DFT results

CoNi5Mg2C2 (No. 139) | PBEsol+SOC | net moment 0.10 μB/atom
BaCF (No. 12), ε_biax = -1.2% in the (001) plane | DFT-r2SCAN | lowest optical phonon at the zone centre (negative if imaginary) 56.66 cm⁻¹ | mean electronic relative permittivity 2.810 | long-wavelength refractive index (mean over directions) 1.676
Zn2SiO4 (I-42d), at 3 GPa | rigid-ion Morse (force field) | volume 11.1 Å³/atom; vs measured: Zn2SiO4 (R-3) at ambient pressure: volume = 12.42 Å³/atom (diffraction)
delta-gallium selenide, uniaxial [11-20] strain of -1% | r2SCAN+D3(BJ) | lattice constant a 3.752 Å | lattice constant c 32.26 Å | density 5.054 g/cm³ | mean distance to the nearest neighbour 2.439 Å | shortest distance from Ga to its first shell of neighbours 2.429 Å | longest distance from Ga to its first shell of neighbours 2.456 Å; vs measured: unstrained GaSe (4-layer polytype, P63mc): a = 3.755, c = 31.99 Å (crystal structure determination); unstrained GaSe (hexagonal, P63/mmc): density = 5.03 g/cm³
HfZr2S2Se4 (No. 156) | rVV10 | bulk modulus 37 GPa
Ti3Ta2NbMo3Al3 (Cmm2) | TPSS (remark: doubtful: it includes the strain energy of another functional's geometry) | energy of formation -0.28 eV/atom
Na2HfSO6 (R-3) | MS1 | energy of formation -1.97 eV/atom
ScInGa2N4 (C2/m) | WC | calculated band gap 1.45 eV
L12 TaRh3 (No. 221), uniaxial [110] strain of -3.6% | DFT (LDA) | density of states within about 0.2 eV of the Fermi level 0.518 states/eV per atom | mean Fermi velocity 5.451 10⁵ m/s | energy relative to the unstrained cell 30.28 meV/atom | uniaxial stress, positive in tension -20.19 GPa
Zr4N4At3Br (Fmm2) | optB88-vdW | hole mass (harmonic mean over directions) 0.763 m_e
ordered CdGe0.5Si0.5As2 (No. 82), 3 GPa | SG4 | calculated smallest direct gap 0.462 eV
ZrMnCoGe (F-43m), +1.5% biaxial strain in the (001) plane | SevenNet-0 (machine-learned potential) | lowest optical phonon at the zone centre (negative if imaginary) 80.95 cm⁻¹
CaLaRu2Sn2 (No. 99) | rev-vdW-DF2 | calculated band gap 0.00 eV
MgLa2Ga3 (P4/mmm) | DFT-PBEsol | elastic constant C33 109.5 GPa | elastic constant C44 44.05 GPa | Poisson's ratio (Hill average) 0.284
cubic aluminum arsenide, ε_biax = -1% in the (111) plane | PBEsol+D4 | lowest optical phonon at the zone centre (negative if imaginary) 364.7 cm⁻¹ | mean electronic relative permittivity 9.354 | long-wavelength refractive index (mean over directions) 3.058 | birefringence (extraordinary less ordinary index) 0.020; vs measured: unstrained AlAs (F-43m): electronic permittivity = 8.16 (300 K), refractive index = 2.95 (at 850 nm)
ordered Cd0.5Hg0.25Zn0.25S0.75Se0.25 (No. 6) | DFT-HSE06 | volume 24.9 Å³/atom